RhSeF in P3m1 / r2SCAN+rVV10 / formation energy per atom: -1.14 eV/atom
Mg₂Ta₂O₇ in P-1 / r2SCAN meta-GGA / formation energy per atom: -3.08 eV/atom
Gd₂Ti₄O₁₁ in C2/c / r2SCAN meta-GGA / formation energy per atom: -3.51 eV/atom
rock-salt EuTe in Fm-3m / r2SCAN+rVV10 / formation energy per atom: -1.97 eV/atom; vs experiment: formation enthalpy = -389.9 kJ/mol (rock-salt, 298 K)
KCdCl₃ in Pnma / r2SCAN+rVV10 / formation energy per atom: -1.82 eV/atom; vs experiment: formation enthalpy = -844.7 kJ/mol, or -1.751 eV/atom (298 K, quoted from Glushko's handbook)
GaAl₂C in P6₃/mmc / r2SCAN meta-GGA / formation energy per atom: -0.05 eV/atom
CuAu-type InGaAs₂ / r2SCAN+rVV10 / formation energy per atom: -0.38 eV/atom
MgZn₂As₂ in P-3m1 / r2SCAN meta-GGA / formation energy per atom: -0.43 eV/atom